DFT results

crystal & symmetry & system & method & remark & result & expt. \\
\hline
intermetallic Mn4FePtPd4 & P4mm & - & HSE & not the ground state & heat of formation -0.5 eV per atom & - \\
alpha-N & Pa-3 & under 1.5 GPa pressure & HSE06+D3 & doubtful: the pseudopotential, basis or grid may have caused an error & computed band-gap energy 9.2 eV & N2 (Pa-3): optical gap 8.5 eV (film, 6 K, VUV absorption) \\
intermetallic W5CoRu5Pt & Imm2 & - & r2SCAN+rVV10 & - & density of states within about 0.4 eV of the Fermi energy 0.794 states/eV per atom & - \\
Sc3Y2Al2N7 & R3m & - & PET-OMAD-S (machine-learned potential) & - & lowest optical-branch frequency at the BZ center (negative for an imaginary mode) 74.31 1/cm & - \\
CSe2 & P42/mnm & at 1 GPa & LDA & - & lowest optical-branch frequency at the BZ center (negative for an imaginary mode) 17.74 1/cm & - \\
yttrium cobalt manganese oxide Y2CoMnO6 & R-3 & - & PET-OMat-S (machine-learned potential) & without LO-TO splitting & maximum zone-center phonon frequency (no LO-TO splitting) 577 1/cm & Y2CoMnO6 (P21/c): highest zone-centre phonon 634 cm⁻¹ (polycrystal, 10 K, Raman) \\
lanthanum yttrium scandium oxide LaYSc2O6 & P4/mmm & - & GGA-PBEsol & - & directional harmonic mean hole mass ⟨1/m_h*⟩⁻¹ 0.693 mₑ & - \\
nickel silver indium antimonide Ni3Ag6InSb & Cm & +1% strain along the [010] axis, no transverse cell relaxation & r²SCAN & - & avg. NN distance r_NN 2.744 Å; shortest Ni–neighbor distance in the first coordination shell 2.727 Å; distance from Ni to its farthest first-shell neighbor 3.024 Å & - \\
Al8Ni2PtIrW4 & Fmm2 & - & v2-sregTM & - & reflectivity R(λ = 589 nm) 55.49 %; optical constant n at 589 nm 3.241; optical constant n at 193 nm 1.964; extinction coefficient κ (λ = 193 nm) 2.254 & - \\
Pt2AgCu3Al2 & R3m & - & SevenNet-l3i5 (machine-learned potential) & without LO-TO splitting & maximum zone-center phonon frequency (no LO-TO splitting) 325 1/cm & - \\
M'-TaYO4 & - & [100], [010] shear strain component = +3.6% & HSE & - & computed band-gap energy 5.8 eV & TaYO4 (P2/c): optical gap 5.1 eV (at an unstated temperature, from absorption and luminescence, on a powder) \\
TaWSSe3 & P-3m1 & at 8 GPa & rev-vdW-DF2 & - & density of states within about 0.4 eV of the Fermi energy 0.349 states/eV per atom & - \\
chromium zinc oxide Cr3Zn3O8 & R-3m & ↑↑↓ spin order & LDA & - & net spin moment 0.2 Bohr magnetons per atom & - \\
intermetallic Nb5MnPt4 & P4/mmm & - & PET-OMat-S (machine-learned potential) & - & heat of formation -0.5 eV per atom & - \\
PbSi2Ge3 & F222 & - & PET-MAD-S 1.6 (machine-learned potential) & - & volume per atom 25 Å³ per atom & - \\
intermetallic CoNb & Pm-3m & - & PET-OMat-S (machine-learned potential) & - & volume per atom 15 Å³ per atom & - \\